DFT results

zinc-blende AlP (F-43m, no. 216), (001) biaxial strain, ε_∥ = +1%, ε_⊥ = 0 / DFT-PBE (remark: doubtful: the result may have an error that comes from the set-up or the analysis) / m_e*: 0.34 m0
NbAl (I41/amd, no. 141) / DFT-r2SCAN / average volume per atom: 16.8 A^3/atom
HfWVC3 (P3m1, no. 156) / DFT-PBEsol / E_f: -0.45 eV per atom
ordered Mg0.75Cd0.25O (Pm-3m, no. 221) / PET-OMAD-S (machine-learned potential) / average volume per atom: 10.6 A^3/atom
GaBP2 (P3m1, no. 156) / SCAN / m_e*: 0.31 m0
fluorite-type AuAl2 / DFT-PBEsol / average volume per atom: 18.0 A^3/atom [experimental value: volume = 18.00 Å³/atom (diffraction)]
GaAl2BN4 (I-42m), +1.6% biaxial strain in the (100) plane / DFT-PBEsol / unit-cell edge length c: 8.452 Å / volumetric mass density: 4.157 g/cm^3 / mean nearest-neighbour (NN) spacing: 1.731 Å / minimum distance from Ga to its nearest neighbors: 1.979 Å / longest Ga–neighbour distance in the first coordination sphere: 1.979 Å / out-of-plane strain normal to (100): -1.566 %
scheelite-type CaMoO4 / DFT-PBEsol / m_e*: 2.67 m0
PdSe (P42/mmc, no. 131) / DFT-PBEsol / average volume per atom: 21.5 A^3/atom [experimental value: PdSe (P42/mbc): volume = 19.50 Å³/atom (153 K, diffraction)]
GaInN2 (P3m1) / rSCAN / theoretical E_g (direct): 0.582 eV [experimental value: In0.5Ga0.5N (alloy, wurtzite, P63mc): band gap = 1.75 eV (film, 295 K, optical absorption)]
tetragonal LaC2 (I4/mmm, no. 139), ε_biax = +1.2% in the (001) plane / DFT (LDA) / electronic density of states near the Fermi level (within about 0.2 eV): 0.335 states/eV per atom / mean carrier speed at the Fermi energy: 7.387 10⁵ m/s / energy difference ΔE with respect to the unstrained lattice: 2.547 meV/atom / mean biaxial stress (tension positive): 2.832 GPa
rutile GeO2 (P42/mnm, no. 136) / PBEsol+D3(BJ) / average volume per atom: 9.6 A^3/atom [experimental value: volume = 9.26 Å³/atom (diffraction)]
TiMo5Pt2 (P-4m2, no. 115) / PET-OMat-S (machine-learned potential) / elastic modulus C44: 50.71 GPa / ν_H: 0.360 / longitudinal acoustic velocity (polycrystalline average): 5.202 km/s / aggregate shear-wave velocity V_S: 2.431 km/s / Debye temperature from elastic constants: 325.5 K
Y4BiAs3 (Pm-3m, no. 221) / DFT-PBEsol / B_0: 75 GPa
InAl2As2Sb (I-4m2, no. 119), fixed GaAl2As2Sb cell / DFT-PBEsol / mean nearest-neighbour (NN) spacing: 2.483 Å / ⟨d⟩ from the In site to its 4 NNs: 2.575 Å
ordered Hf0.5Zr0.5N (P4/mmm, no. 123), fixed HfZrC2 cell / DFT-PBE / electronic density of states near the Fermi level (within about 0.2 eV): 0.351 states/eV per atom / mean carrier speed at the Fermi energy: 9.143 10⁵ m/s